## cubic AgAuTiMg [F-43m, no. 216]
EAM (force field) results
volume: 18.4 Å³ per atom

## cubic In₈ZnAg₃ [Pm-3m, no. 221]
r2SCAN+D4 results
volume: 23.4 Å³ per atom

## orthorhombic WMoTi₂Ge₄Si₄ [C222, no. 21]
PET-OMAD-S (machine-learned potential) results
volume: 14.3 Å³ per atom

## Y4Hf2AsP5 [C2/m]
PET-OMat-S (machine-learned potential) results
volume: 21.2 Å³ per atom

## Sc4Au2HgAl [C2/m]
HSE results
volume: 20.1 Å³ per atom

## rhombohedral Mo₄Se₇S [R3m, no. 160]
r2SCAN+D3(BJ) results
volume: 20.1 Å³ per atom

## Y2ScAlN4 [C2/m]
PET-MAD-S 1.6+D3(BJ) (machine-learned potential) results
volume: 12.1 Å³ per atom

## tetragonal SnPbO₃ [I4/mcm, no. 140]
optB88-vdW results
volume: 14.3 Å³ per atom
measured: SnPbO3 (Fd-3m): volume = 15.39 Å³/atom (diffraction)

## orthorhombic HfFr₄Te₄ [Fmm2, no. 42]
HSE results
volume: 54.2 Å³ per atom

## monoclinic Pd₈TeSe [C2, no. 5]
r²SCAN results
volume: 16.1 Å³ per atom

## dreyerite (VBiO₄)
HSE results
volume: 14.3 Å³ per atom
measured: volume = 14.63 Å³/atom (diffraction)

## rhombohedral Ni₄Co [R-3m, no. 166]
MEAM (force field) results
volume: 10.9 Å³ per atom

## B20 RuGe [P2₁3, no. 198]
r²SCAN results
volume: 14.3 Å³ per atom

## tetragonal HgPd₅Se [P4/mmm, no. 123]
PET-MAD-S 1.6 (machine-learned potential) results
volume: 16.6 Å³ per atom

## TaSn2 [Fddd]
r²SCAN results
volume: 22.3 Å³ per atom
measured: volume = 22.04 Å³/atom (diffraction)

## TlSe-type GaInSe₂ [I4/mcm, no. 140]
PET-MAD-S 1.6 (machine-learned potential) results
volume: 26.1 Å³ per atom